Computed values

monoclinic NbTe₂, ε_[010] = +2.25%, uniaxial | TASK | DOS near E_F (about ±0.2 eV): 0.381 states/eV per atom
As₄CaIr₄La (P4/mmm, tetragonal) | LAK | DOS near E_F (about ±0.2 eV): 0.427 states/eV per atom
BaPt2Si (Pmmn), on the lattice of BaCo2Si | DFT (PBEsol) | DOS near E_F (about ±0.2 eV): 0.386 states/eV per atom
HfPd₅ (Cmmm, orthorhombic) | r²SCAN+rVV10 | DOS near E_F (about ±0.2 eV): 0.358 states/eV per atom
Pt2GeSi (Pmma) | DFT-LDA | DOS near E_F (about ±0.2 eV): 0.169 states/eV per atom
BaIrO₂ (Cmcm, orthorhombic), biaxially strained by -1% in the (010) plane | MGGAC | DOS near E_F (about ±0.2 eV): 0.390 states/eV per atom
Zr3Pd2Cu (Cmmm), on the lattice of Zr3Co2Cu | DFT-LDA | DOS near E_F (about ±0.2 eV): 1.068 states/eV per atom
Pb2ErNbO6 (Fm-3m) | DFT (PBEsol) | DOS near E_F (about ±0.2 eV): 1.050 states/eV per atom | spin polarisation near the Fermi level: -100 % | maximum atom-resolved spin moment: 2.852 μ_B
A15 AuV₃, +1% [001] uniaxial strain, lateral dimensions fixed | MS-PBEl | DOS near E_F (about ±0.2 eV): 1.582 states/eV per atom | ΔE vs. the undeformed cell: 1.365 meV per atom | uniaxial stress (tension positive): 3.144 GPa
V3Cr5 (Cmmm) | DFT (PBEsol) | DOS near E_F (about ±0.2 eV): 0.585 states/eV per atom
EuPd₅ (P6/mmm, hexagonal), in the EuNi₅ lattice | DFT (PBEsol) (remark: doubtful: the average over energy may be far from the value at the Fermi level itself, and can even change the other way) | DOS near E_F (about ±0.2 eV): 1.774 states/eV per atom
B2 AuTi, external pressure of 5 GPa | r2SCAN meta-GGA | DOS near E_F (about ±0.2 eV): 0.768 states/eV per atom | Fermi velocity averaged over the Fermi surface: 3.606 10⁵ m/s | spin polarisation near the Fermi level: 19.44 % | maximum atom-resolved spin moment: 0.810 μ_B; vs measured: AuTi (Pmma): ordered moment 0.15 μB (for Ti, at 2 K, by neutron diffraction, on a polycrystal)
GaMn₂Ti (Fm3̄m, cubic) | r²SCAN+SOC (remark: doubtful) | DOS near E_F (about ±0.2 eV): 0.694 states/eV per atom | maximum atom-resolved spin moment: 3.248 μ_B | maximum on-site orbital magnetic moment (absolute value): 0.014 μ_B
In₃Ni₄SbSn₂ (P3m1, trigonal) | DFT (PBEsol) | DOS near E_F (about ±0.2 eV): 0.378 states/eV per atom
MgMnSi (P4/nmm) | HSE06 hybrid DFT | DOS near E_F (about ±0.2 eV): 0.292 states/eV per atom | spin polarisation near the Fermi level: 8.65 % | maximum atom-resolved spin moment: 3.351 μ_B
Au₂Ga₂Pd₃ (C2/m, monoclinic), ε_[001] = -2%, uniaxial | HSE12s (remark: doubtful: the cells may differ in a second way, such as a distortion that only some of them made, so their differences needn't come from the stated change) | DOS near E_F (about ±0.2 eV): 0.264 states/eV per atom | ΔE vs. the undeformed cell: -1.727 meV per atom | uniaxial stress (tension positive): -0.665 GPa
L12 AgPt₃ (Pm3̄m, cubic), ε_[110] = +0.5%, uniaxial | r2SCAN meta-GGA (remark: doubtful) | DOS near E_F (about ±0.2 eV): 0.892 states/eV per atom
Bi₄Sn₃ (P4̄3m, cubic), external pressure of 2 GPa | DFT (PBEsol) | DOS near E_F (about ±0.2 eV): 0.179 states/eV per atom
Co₄IrNiTi₂ (P4/mmm, tetragonal), in the Ti₂Co₄IrPt lattice | DFT (PBEsol) | DOS near E_F (about ±0.2 eV): 1.253 states/eV per atom | spin polarisation near the Fermi level: -27.66 % | maximum atom-resolved spin moment: 0.443 μ_B
Ga₂Ti₃Zr₃ (P6̄m2, hexagonal), in the Zr₃Ti₃Sn₂ lattice | r²SCAN-L (remark: doubtful: the average over energy may be far from the value at the Fermi level itself, and can even change the other way) | DOS near E_F (about ±0.2 eV): 0.895 states/eV per atom
CoMo (Pm3̄m, cubic), in the TiCo lattice | r²SCAN+SOC | DOS near E_F (about ±0.2 eV): 0.778 states/eV per atom | maximum atom-resolved spin moment: 1.792 μ_B | maximum on-site orbital magnetic moment (absolute value): 0.063 μ_B
Ir₂Ta (Cmmm, orthorhombic), ε_[100] = -3%, uniaxial | DFT (PBEsol) | DOS near E_F (about ±0.2 eV): 0.496 states/eV per atom | ΔE vs. the undeformed cell: 14.52 meV per atom | uniaxial stress (tension positive): -9.968 GPa
AsNi₃Sr₄ (Pmm2, orthorhombic), in the Sr₄Ni₃P lattice | vdW-DF2 | DOS near E_F (about ±0.2 eV): 0.598 states/eV per atom
Ba2CoAgN (P4/mmm) | BEEF-vdW | DOS near E_F (about ±0.2 eV): 0.508 states/eV per atom | G_H: 27.64 GPa | E_VRH: 70.55 GPa | C11: 91.30 GPa | C12: 20.71 GPa | C13: 20.67 GPa